Calculated properties

At the r2SCAN+rVV10 level, an isolated sheet of rhombohedral SnBiSbTe₄ [R3m, rhombohedral] (1-layer slab) (remark: doubtful: it includes the strain energy of another functional's geometry) shows a cleavage energy of 0.3 J/m².
According to PET-OMAD-S (machine-learned potential), a (11-20)-oriented hexagonal IrCu surface [P-6m2, hexagonal] (8.0 Å thick film) has a surface energy of 2.5 J/m².
According to r²SCAN, monoclinic WReSe₄ [Cm, monoclinic] (remark: doubtful: it includes the strain energy of another functional's geometry) has an energy of formation of -0.4 eV per atom.
When TiC (Fm-3m) is measured, the mean surface energy is 1.19 J/m² (face). According to vdW-DF-C09, the (001) surface of rock-salt TiC [Fm-3m] (12.9 Å film) (remark: doubtful: it includes the strain energy of another functional's geometry) has a surface energy of 2.2 J/m².
According to LDA, a sheet of Sb2S3 [R-3m] (1 layer) has an ionization potential of 5.8 eV.
Experiment gives Ta (bcc, Im-3m) a mean surface energy of 2.8 J/m². At the MACE-MPA-0 (machine-learned potential) level, a (111)-oriented body-centered cubic elemental tantalum surface (9.6 Å thick film) shows a surface energy of 2.7 J/m².
In the lab, TiO2 (rutile, P42/mnm) shows an electron affinity of 4 eV (single crystal, vacuum-reduced n-type, derived using Au work function 4.9 eV, Au Schottky barrier height). At the WC level, a (100) slab of rutile (titanium(IV) oxide) (9.2 Å thick film) shows an electron affinity of 5.3 eV.
Measurements on Ag (Fm-3m) find a mean surface energy of 1.13 J/m² (solid-vapor). According to EAM (force field), the (110) surface of Ag [Fm-3m] (5.7 Å film) has a surface energy of 0.8 J/m².
According to MACE-MPA-0 (machine-learned potential), a neutral O vacancy defect (Vac_O) (site 2 of 4) in tetragonal Hf₄Ti₂SiGeO₁₆ [P-4m2, tetragonal] (24-atom supercell, elemental reference states) has a defect formation energy of 6.2 eV.
In experiments on undoped PbSe0.5Te0.5 (alloy, Fm-3m), the band gap is 0.3 eV (300 K, optical gap). According to r²SCAN, a neutral Pb vacancy (site 6 of 6) in Pb2SeTe [P1] (24-atom cell) has a theoretical widest gap near the Fermi level of 0.967 eV and a theoretical gap between filled and empty levels of 0.000 eV.
According to PBEsol, rhombohedral ordered AlP₀.₅As₀.₅ [R3m, rhombohedral] has a transverse speed of sound in a polycrystal of 3.719 km/s and an elastic Debye temperature of 441.9 K.
At the PBEsol+D3 level, an isolated sheet of trigonal ordered AlSe₀.₅S₀.₅ [P-3m1, trigonal] (2 layers thick) shows an ionization potential of 5.8 eV.